Simulation summary

When Ag6SiO8S (space group I41/amd) is calculated with the study of doping limits (r2SCAN, against HSE06's band edges), the depth of the n-type pinning level below the bottom of the conduction band is -0.51 eV and the Fermi-level limit for hole doping, measured upward from the top of the valence band is -0.33 eV.

When Ga4K2O7 (space group P21/c) is calculated with r2SCAN+rVV10, the average volume per atom is 13.7 Å³/atom.

We ran DFT-r2SCAN on Y4CSe3 (space group I4/mmm) and found that its heat of formation is -1.65 eV per atom.

When NiPbNa2O4 (space group P2/m) is calculated with DFT-r2SCAN, the G is 63 GPa and the Young's modulus E is 158 GPa.

When CdAg2SiTe3Se (space group Cm) is calculated with HSE06+D3, the calculated minimum direct band gap is 1.26 eV, the calculated energy gap including spin-orbit interaction is 1.11 eV, the density is 5.96 g/cm³ and the energy relative to competing phases is 46 meV atom⁻¹.

When Rh incorporated on the P sublattice (Rh_P) in β-ZnP2 (space group P21/c) is calculated with the study of a defect (r2SCAN, against HSE06's band edges), the defect formation energy E_f (E_F at midgap, most favorable chemical potentials) is 2.42 eV.

When CdBe2Te3 (space group Fdd2) is calculated with r2SCAN+rVV10, the m_e* is 0.43 mₑ.

In experiments on V5O9 (P-1), the formation enthalpy is -2.512 eV/atom (powder, 298.15 K, combustion calorimetry). We ran r2SCAN+U on Magnéli phase V5O9 and found that its heat of formation is -2.50 eV per atom.

As measured, TaSbO4 (Pna21) has a band gap of 3.7 eV (powder, diffuse reflectance). We ran DFT-HSE06 on TaSbO4 (space group Pnna) and found that its calculated minimum direct band gap is 4.19 eV and its calculated energy gap including spin-orbit interaction is 4.13 eV.

We ran G0W0 with spin-orbit coupling on SiSe (space group P21/c) and found that its calculated band gap is 1.58 eV.

We ran DFT-HSE06 on GaNaP (space group C2/m) and found that its calculated minimum direct band gap is 1.23 eV.

We ran GW (G0W0@r2SCAN) on CaYBiSe4 (space group P2/m) (start: r²SCAN) and found that its calculated band gap is 2.17 eV.

When RuCu2Zn5 (space group I4/mmm) is calculated with DFT-r2SCAN, the net spin moment is 0.00 Bohr magnetons per atom.

When the (102) surface of gamma-TiCu (space group P4/nmm) is calculated with DFT-r2SCAN, the electron work function is 4.24 eV.

We ran r2SCAN+rVV10 on a neutral In vacancy in Y2InSe (space group R-3m) and found that its change in net magnetic moment per vacancy is 0.00 μ_B.

When La2Ni15Cu2 (space group R-3m) is calculated with DFT-r2SCAN, the G is 68 GPa and the Young's modulus E is 178 GPa.

We ran r2SCAN+rVV10 on Hf3ScSi4 (space group Pmm2) and found that its G is 95 GPa and its Young's modulus E is 236 GPa.

We ran DFT-r2SCAN on interstitial Na in VP4 (space group C2/c) and found that its binding energy E_b of one inserted Na atom is -1.75 eV, its single-Na insertion potential is -1.75 V, its ΔV_rel(Na_i) is 13.9 Å³ and its change in total magnetization of the cell upon insertion of one Na atom is 0.09 μ_B.

When the (10-1) surface of Li6Ag5Cd (space group C2/m) is calculated with the study of adsorption in HSE06+D4 (starting from r2SCAN's structures), the sulfur adsorption energy E_ads at the HSE06-D4 level is -1.71 eV.

When GaCuTeS (space group Cc) is calculated with DFT-r2SCAN, the r2SCAN electronic dielectric constant is 9.73.

When a (0001)-oriented Sb14Te13S8 surface (space group R-3) is calculated with r2SCAN+rVV10, the ionization potential (IP) is 5.05 eV.

When Sn8NiCd7Cu16Te16S16 (space group Fmm2) is calculated with r2SCAN+rVV10, the B_0 is 61 GPa.

As measured, CdS (F-43m) has a volume of 24.81 Å³/atom (diffraction). We ran DFT-HSE06 on B1 CdS and found that its average volume per atom is 20.3 Å³/atom.

When a (1 3 1)-oriented TiGeSi surface (space group Cmcm) is calculated with DFT-r2SCAN, the electron work function is 4.50 eV.

We ran r2SCAN+rVV10 on Fe5Ni7 (space group C2/m) and found that its density is 8.70 g/cm³, its energy relative to competing phases is 47 meV atom⁻¹, its cohesive energy (E_coh) is 4.98 eV per atom and its Fermi-level density of states is 0.64 per eV per atom.

As measured, Ta2Cd2O7 (Fd-3m) has a band gap of 3.35 eV. When pyrochlore Ta2Cd2O7 is calculated with G0W0 with spin-orbit coupling, the calculated band gap is 3.79 eV.

We ran DFT-r2SCAN on a (1 0 3)-oriented Co4FeMn3 surface (space group P4/mmm) and found that its electron work function is 4.32 eV.

When PtAl16Ti7O40 (space group Fmm2) is calculated with DFT-HSE06, the calculated band gap is 3.53 eV.

As measured, ZnSb2O4 (P42/mbc) has a volume of 15.28 Å³/atom (diffraction). We ran DFT-r2SCAN on schafarzikite-type ZnSb2O4 and found that its average volume per atom is 15.6 Å³/atom.

In experiments on ZnCu2Ni (P4/mmm), the volume is 12.01 Å³/atom (diffraction). When ZnCu2Ni (space group P4/mmm) is calculated with OFR2, the average volume per atom is 11.3 Å³/atom.

We ran r2SCAN+rVV10 on Cd2SeS (space group P-4m2) and found that its calculated minimum direct band gap is 1.21 eV and its calculated energy gap including spin-orbit interaction is 1.13 eV.

When Cu2BaO2 (space group I41/amd) is calculated with r2SCAN+rVV10, the G is 23 GPa and the Young's modulus E is 64 GPa.